Computed values

We ran PBE on Li<sub>4</sub>Cl<sub>3</sub>Br (R-3m) and found that its average volume per atom is 18.0 Å3/atom.
We ran r2SCAN on a Pd<sub>Au</sub> center in Al<sub>3</sub>AuLa (I4mm) (1 out of 5) and found that its unit-cell parameter a is 4.361 Å, its c-axis lattice parameter is 10.89 Å, its average distance from the impurity site to the 5 nearest atoms is 2.485 Å and its volumetric strain based on volume per atom is -0.369 %.
When Sn<sub>2</sub>Nb<sub>3</sub>Ta<sub>3</sub> (Pmm2) is calculated with LAK, the theoretical E<sub>gap</sub> is 0.00 eV.
When the (100) face of PtHfGe<sub>2</sub> (Pmn2<sub>1</sub>) (film 7.7 angstroms in thickness) is calculated with PBEsol, the work function Φ is 4.28 eV.
We ran PBE on the (11-20) face of WC-type MoP (film 4.9 angstroms in thickness) and found that its surface energy σ is 2.18 J m⁻².
When a film with its surfaces parallel to the (10-11) planes of In (t ≈ 12 Å, outermost In atoms replaced with Sn) is calculated with PBE, the mean nearest-neighbour distance is 3.162 Å, the separation of the outermost nuclei along the surface normal is 8.338 Å and the first-neighbor distance from a substitutional site to the film's host atoms is 3.269 Å.
We ran SevenNet-l3i5 (machine-learned potential) on Zr4TaC5 (I4/mmm) (remark: without LO-TO splitting) and found that its ω<sub>max</sub>(Γ) is 588 cm-1.
When a film with its surfaces parallel to the (10-10) planes of MoC (t ≈ 8 Å, outermost C atoms replaced with As) is calculated with PBEsol, the work function Φ is 4.96 eV.
We ran PBE0@PBE on TaRbCs<sub>2</sub>O<sub>8</sub> (I-42m) and found that its theoretical E<sub>gap</sub> is 6.70 eV.
We ran HSE03 on a (11-20) film of HgCdSe2 (about 9 Å thick) and found that its ionization potential (IP) is 6.11 eV.
We ran PBE on the (10-10) face of wurtzite CuI (film 14.9 angstroms in thickness) and found that its electron affinity (EA) is 3.33 eV. Measurements on CuI (F-43m) find an electron affinity of 3 eV.
We ran PBE on the (100) surface of RuNi2Si6 (I4/mmm) (7.8 Å film) and found that its mean nearest-neighbour distance is 2.330 Å, its height difference between the highest and lowest nuclei in the film is 5.981 Å and its shortest interatomic distance is 2.272 Å.
When a H<sub>i</sub><sup>0</sup> center in ZnMg<sub>2</sub>O<sub>3</sub> (P-3m1) (in-plane biaxial strain of +3%, (0001) orientation (pseudocubic {111}), 24-atom simulation cell, elemental phases as reference) is calculated with PET-OMat-S+D3(BJ) (machine-learned potential), the defect formation enthalpy ΔH<sub>f</sub> is 2.68 eV.
When TiNbSi2 (Immm) is calculated with PBE, the density of states within about 0.2 eV of the Fermi energy is 0.483 states/eV per atom and the mean Fermi velocity ⟨v<sub>F</sub>⟩ is 5.361 10⁵ m/s.
We ran PBEsol on a V<sub>Ge</sub><sup>0</sup> center (site 4 of 9) in Ge<sub>3</sub>Si (P3m1) (36-atom supercell) (remark: doubtful: the moment doesn't fit the electron count, so bands are partly filled on this k-mesh) and found that its total spin moment per cell is 0.545 μB and its maximum site-projected spin moment is 0.125 μB.
We ran PBE+D3(BJ) on a 2D form of GaInSe<sub>2</sub> (P-3m1) (2 layers thick) and found that its mean nearest-neighbour distance is 2.571 Å, its separation of the outermost nuclei along the surface normal is 13.37 Å and its mean spacing of neighbouring layers is 8.131 Å.
We ran LAK on a Mg<sub>Zn</sub><sup>0</sup> center in ZnMg<sub>3</sub>S<sub>3</sub>O (Amm2) (supercell size: 32 atoms, reference: pure elements) (remark: doubtful: it includes the strain energy of another functional's geometry) and found that its defect formation enthalpy ΔH<sub>f</sub> is -0.99 eV.
When the (110) surface of MgTe (Fm-3m) (12.5 Å film) is calculated with r2SCAN, the electron affinity (EA) is 3.93 eV.
When LiCl (R-3m) (at a (111) biaxial strain of +1%) is calculated with HSE06@PBE, the theoretical largest E<sub>g</sub> near the Fermi energy is 7.718 eV and the theoretical highest occupied to lowest unoccupied eigenvalue gap is 7.718 eV. As measured, unstrained LiCl (NaCl structure, Fm-3m) has a band gap of 9.5 eV (approximate value).
We ran PBE on the (101) surface of Pb4SiGe (P4/mmm) (4.1 Å film) and found that its surface energy σ is 0.39 J m⁻².
When HInO<sub>2</sub> (Pmn2<sub>1</sub>) is calculated with PBE0@PBE, the theoretical E<sub>g</sub>^dir is 4.612 eV. Experiment gives it an optical gap of 3.7 eV (at an unstated temperature, by diffuse reflectance, on a powder).
When a Nb<sub>Ti</sub> center in ZrTi<sub>2</sub>N<sub>3</sub> (I4/mmm) (1 out of 10) is calculated with PBEsol, the unit-cell parameter a is 3.085 Å, the c-axis lattice parameter is 13.05 Å, the average distance from the impurity site to the 6 nearest atoms is 2.216 Å and the volumetric strain based on volume per atom is 0.640 %.
When InB<sub>3</sub>P<sub>2</sub>Sb<sub>2</sub> (R3m) is calculated with PBE, the unit-cell parameter a is 3.711 Å and the c-axis lattice parameter is 37.18 Å.
We ran PBE on CoVSi (F-43m) (remark: doubtful) and found that its static k value is 43.4.
We ran PBE on an O<sub>N</sub> center (site 2 of 3) in B<sub>4</sub>N<sub>3</sub>P (Cm) (1 out of 12) and found that its theoretical largest E<sub>g</sub> near the Fermi energy is 0.291 eV and its theoretical highest occupied to lowest unoccupied eigenvalue gap is 0.291 eV.
When WNbCSi (Pmm2) is calculated with PET-OMAD-S (machine-learned potential), the enthalpy of formation is -0.14 eV atom⁻¹.
When the (11-20) face of delafossite AlAuO<sub>2</sub> (R-3m) (film 4.3 angstroms in thickness) is calculated with PBEsol, the mean nearest-neighbour distance is 1.872 Å, the height difference between the highest and lowest nuclei in the film is 2.990 Å and the shortest interatomic distance is 1.772 Å.
When the (010) face of AlIn<sub>2</sub>As<sub>2</sub>Sb (Imm2) (film 4.3 angstroms in thickness) is calculated with PBEsol, the ionization potential (IP) is 4.77 eV.
When the (111) face of L12 Pt<sub>3</sub>Mn (film 8.9 angstroms in thickness) is calculated with PW91, the electron spin polarization in an energy window around E<sub>F</sub> is -2.31 % and the maximum site-projected spin moment is 4.059 μB.
We ran BLYP on the (11-20) surface of α-Zr (P63/mmc) (8.0 Å film) (remark: doubtful: it includes the strain energy of another functional's geometry) and found that its surface energy σ is 1.27 J m⁻². As measured, Zr (α (hcp), P63/mmc) has a mean surface energy of 1.9 J/m².
When the (11-20) face of MoWN<sub>2</sub> (P3m1) (film 8.7 angstroms in thickness) is calculated with SevenNet-0 (machine-learned potential), the surface energy σ is 1.05 J m⁻².
When the (11-20) face of ZnCu (R-3m) (film 3.9 angstroms in thickness) is calculated with PBEsol, the surface energy σ is 1.98 J m⁻².